compound	symmetry	case	functional	remark	result	measured
Sr2CaTi2O7	I4mm	-	PBE	-	electron band mass 0.61 m0	-
Hf3N2O3	Cmcm	at a pressure of 6 GPa	PBE	-	electron band mass 0.89 m0	-
TiS2	P-3m1	+3% biaxial strain in the (0001) plane	GFN1-xTB (tight binding)	doubtful: it relaxed to a cell whose proportions differ from the given one's by over 8%	near-Fermi-level density of states (DOS, window half-width ≈ 0.2 eV) 0.474 states/eV per atom; ⟨v_F⟩ 0.967 10⁵ m/s; strain energy 11.97 meV atom⁻¹; mean in-plane stress σ_∥ (positive = tensile) 3.368 GPa	-
ordered SnSe0.5Te1.5	P3m1	-	PBE+D3(BJ)	-	ΔH_f -0.10 eV/atom	-
HfIr2NiSi4	Pm	-	PBEsol	-	near-Fermi-level density of states (DOS, window half-width ≈ 0.2 eV) 0.468 states/eV per atom	-
Ga5AlAs6	P3m1	-	PBEsol	-	hole conductivity effective mass (directional harmonic mean) 0.104 m0	-
ZrPCl	P-4m2	-	vdW-DF-cx	-	lowest zone-center optical phonon frequency (negative if imaginary) -62.31 cm-1	-
ordered GaP0.5Sb0.5	P4/mmm	-	revPBE	-	theoretical VBM–CBM gap 0.00 eV	-
SnSSe	-	sheet, +4.8% biaxial strain in its plane	PBE+D3(BJ)	-	lowest zone-center optical phonon frequency (negative if imaginary) 126.8 cm-1	-
CeAuSn	P6_3mc	+1% strain applied along the [0001] axis	PBEsol	-	volume per atom 24.1 A^3/atom	unstrained CeAuSn (P63mc): volume = 24.89 Å³/atom (diffraction)
Mo	Im-3m	-	LDA	-	near-Fermi-level density of states (DOS, window half-width ≈ 0.2 eV) 0.622 states/eV per atom; ⟨v_F⟩ 8.169 10⁵ m/s	-
ordered Cu2Sb0.5As0.5	P4mm	-	PBE+D3(BJ)	-	near-Fermi-level density of states (DOS, window half-width ≈ 0.2 eV) 0.339 states/eV per atom	-
Pb2SnTiO6	P4mm	-	PBEsol	doubtful	electron band mass 0.78 m0	-
MgZnAsI	P3m1	-	PBEsol	-	C13 10.97 GPa; C33 38.53 GPa; C44 5.58 GPa; Poisson's ratio ν_H in the Hill approximation 0.358; polycrystalline longitudinal sound velocity 3.120 km/s; v_t (polycrystal) 1.466 km/s	-
NaAu2Ag2P4	P-3m1	-	PBEsol	-	theoretical VBM–CBM gap 0.00 eV	-
Cd5SnS2Se4	P3m1	-	PET-OMat-S (machine-learned potential)	-	volume per atom 29.9 A^3/atom	-
HfZrN2Br2	-	sheet, +6% uniaxial strain in its plane, at right angles to a shortest lattice vector	r²SCAN	-	theoretical VBM–CBM gap 2.12 eV	-
Zn6SnO8	Fm-3m	-	LDA	-	hole conductivity effective mass (directional harmonic mean) 0.797 m0; polycrystalline shear modulus in the Voigt-Reuss-Hill approximation 65.16 GPa; VRH-averaged elastic modulus E 173.2 GPa; C11 229.9 GPa; C12 137.8 GPa	-
AgBiAsI	R3m	with the lattice vectors of AgBiPI	PBE+D3(BJ)	-	lowest zone-center optical phonon frequency (negative if imaginary) 64.93 cm-1	-
NaFe2O3	P-3m1	+0.75% uniaxial strain along [1-100]	PBE	not the ground state	volume per atom 10.8 A^3/atom	unstrained NaFe2O3 (P-3m1): volume = 10.42 Å³/atom (diffraction)
BaTiGa4	P6/mmm	-	r²SCAN	doubtful: it includes the strain energy of another functional's geometry	ΔH_f -0.37 eV/atom	-
Al2SeS	-	sheet	LDA	-	lowest zone-center optical phonon frequency (negative if imaginary) 72.30 cm-1	-
Li5HfNAs2	P4/mmm	-	TPSS	-	near-Fermi-level density of states (DOS, window half-width ≈ 0.2 eV) 0.096 states/eV per atom	-
CaMg4Yb	P-6m2	-	PET-OMat-S (machine-learned potential)	-	lowest zone-center optical phonon frequency (negative if imaginary) 56.51 cm-1	-
MnGaAl3O7	Cmme	-	PBE+U	-	maximum site-projected spin moment 4.720 Bohr magnetons	-
InGaSn2O6	R3	-	SevenNet-0 (machine-learned potential)	without LO-TO splitting	ω_max(Γ) 603 cm-1	-
rocksalt YS	-	-	PBEsol	-	density 4.939 g/cm3; average nearest-neighbor distance 2.730 Å; unit cell dimension a 5.459 Å; mean distance between the yttrium site and the 6 closest atoms 2.730 Å	density = 4.92 g/cm³ (cubic), a = 5.496 Å (cubic)
PbTiO2Te	I4mm	at a pressure of 10 GPa	r²SCAN	-	volume per atom 16.1 A^3/atom	-
YIn3Al2N6	Cm	-	r²SCAN	-	electron band mass 0.18 m0	-
La2FeTiO6	P4/mmm	-	CHGNet 0.3.0 (machine-learned potential)	-	lowest zone-center optical phonon frequency (negative if imaginary) -109.7 cm-1	-
Zr2Ni12GaSn11	P-6m2	-	PBE	-	theoretical k-mesh bandgap (can be wider than the actual bandgap, values under 0.1 eV given as 0) 0.00 eV	-
TaRuCoAl	P4mm	-	MACE-MPA-0 (machine-learned potential)	-	lowest zone-center optical phonon frequency (negative if imaginary) 132.3 cm-1	-